Comparing methods with experiment: electronic dielectric constant

wurtzite CdSe. Calculations give 5.92 with PBE0, 7.88 with PBEsol and 6.37 with r²SCAN. Experiment gives 6.1 (wurtzite, averaged), 6.2, 5.8 (optical dielectric constant) and 5.98 (wurtzite, directional average).

AlSb (F-43m). Calculations give 9.74 with PBE0, 9.95 with HSE06 and 11.8 with LDA. Experiment gives 9.88 (cubic), 10.24 (300 K) and 10.2 (cubic).

Sr2CuO2Cl2 (I4/mmm). Calculations give 3.8 with B3LYP, 3.68 with PBE0 and 3.87 with r2SCAN shifted to the HSE06 gap. Experiment gives 3.8 (quoted experimental value).

hauerite (MnS2). Calculations give 7.27 with r2SCAN shifted to the HSE06 gap, 6.67 with HSE06 and 8.11 with r2SCAN and PBEsol+U. In the lab it is 6.139 (hauerite, pyrite type, infrared spectrum).

trigonal Se (P3221). Calculations give 9.51 with PBE, 8.18 with r²SCAN and 23.4 with PBEsol. Measurements give 8 (in the basal plane, 298 K, crystalline), 10.6 (along c, crystalline, infrared), 13.3 (along c, 298 K, crystalline) and 12.8 (trigonal, along c).

La2O3 (P-3m1). Calculations give 4.899 with LDA. In the lab it is 4 (refractive index squared).

CsCl (Pm-3m). Calculations give 3.155 with LDA and 2.74 with PBE. Measurements give 2.6 (square of refractive index).

NaClO3 (P213). Calculations give 2.56 with LDA, 2.42 with PBEsol and 2.32 with r²SCAN. Experiment gives 2.26 (square of refractive index, labelled sodium D line).

rock-salt SrO (Fm-3m). Calculations give 3.87 with PBEsol, 3.36 with HSE06 and 3.79 with PBE. Experiment gives 3.31 (square of refractive index, labelled sodium D line) and 3.46 (rocksalt).

Te-I. Calculations give 32.8 with r²SCAN, 26 with HSE06 and 32.8 with r2SCAN and r2SCAN+rVV10. In the lab it is 23 (in the basal plane), 36 (along c, handbook value), 38 (along c, 298 K) and 22.9 (trigonal, in the basal plane).

NdTaO4 (C2/c). Calculations give 4.13 with r2SCAN shifted to the HSE06 gap, 4.06 with HSE06 and 4.29 with r²SCAN. Experiment gives 4.57 (M-type fergusonite, I2/a, ceramic, 300 K, infrared reflectivity fit).

chalcopyrite MgSiP2. Calculations give 7.46 with HSE06, 8.59 with PBE and 7.715 with r²SCAN. Experiment gives 7.423 (single crystal, in the basal plane, ellipsometry) and 7.622 (single crystal, along c, ellipsometry).

AsI3 (R-3). Calculations give 7.82 with r2SCAN+rVV10 shifted to the HSE06 gap, 8.65 with PBE+D3(BJ) and 7.93 with r2SCAN shifted to the HSE06 gap + SOC. Experiment gives 4.8 (in the basal plane) and 3.9 (along c).

kesterite-type Cu2ZnSnS4. Calculations give 7.78 with r2SCAN shifted to the HSE06 gap, 9.28 with r²SCAN and 7.78 with an independent-particle absorption spectrum (r2SCAN, shifted to HSE06's gap), by independent particles. Experiment gives 7.2 (room-temperature ellipsometry), 7 (room-temperature ellipsometry) and 6.95 (Sellmeier extrapolation to infinite wavelength, spectroscopic ellipsometry).

CdSnP2 chalcopyrite. Calculations give 13.5 with LDA, 9.45 with PBE0 and 10.7 with r²SCAN. Experiment gives 10 (chalcopyrite, 300 K, unpolarized, infrared).

fluorite CdF2. Calculations give 2.929 with LDA, 2.51 with HSE06 and 2.5 with PBE0. Measurements give 2.4 (fluorite).